Q: What does PBEsol give for Al5P2As2Sb (I-4m2)?
A: The calculated density is 3.376 g/cm³, the mean nearest-neighbour (NN) spacing is 2.441 Å, the lattice parameter along the a axis is 4.027 Å, the unit cell dimension c is 28.42 Å and the average distance from the Al site to its 4 nearest neighbors is 2.466 Å.

Q: What does PBE give for NaSn2As2 (R-3m, #166)?
A: The near-Fermi-level density of states (DOS, window half-width ≈ 0.2 eV) is 0.336 states/eV per atom.

Task: estimate the PBE result for ordered Sc0.8Al0.1In0.1N (R-3m, #166) (at 6 GPa).
Answer: volume per atom 11 Å³ per atom

Q: What does HSE06 give for BiSbSe2Te (R3m, #160) (+0.75% biaxial strain in the (0001) plane)?
A: The calculated smallest valence-to-conduction band gap at the same k-point is 0.664 eV.
Experimentally, unstrained BiSbSe2Te (alloy, R-3m) has a band gap of 0.16 eV (300 K, onset of infrared transmittance).

Task: estimate the PBE result for Mg3Hg2ZnS6 (P3m1, #156).
Answer: hole eff. mass (directional harmonic avg.) 0.477 mₑ, shear modulus (VRH average) 18.58 GPa, E_VRH 50.08 GPa, elastic stiffness constant C11 79.69 GPa and elastic stiffness constant C12 43.85 GPa

Task: estimate the PBEsol result for HgPtAs2 (R3m, #160) (remark: doubtful: it includes the strain energy of another functional's geometry).
Answer: E_form 0.2 eV atom⁻¹

Task: estimate the PET-OMat-S (machine-learned potential) result for PtPdSi2 (Pmn21, #31).
Answer: shear modulus (VRH average) 64.81 GPa, E_VRH 171.0 GPa, polycrystalline Poisson's ratio ν (Hill average) 0.319, longitudinal sound velocity v_l (polycrystalline) 5.002 km s⁻¹, transverse elastic wave velocity in the polycrystal 2.577 km s⁻¹ and elastic Debye temperature θ_D 346.7 K

Task: estimate the GW (G0W0@PBE) result for ReO3-type tungsten trioxide (+2% biaxial strain in the (001) plane).
Answer: calculated bandgap 0.7 eV
As measured, unstrained WO3 (γ, monoclinic I) has a band gap of 2.6 eV (298 K).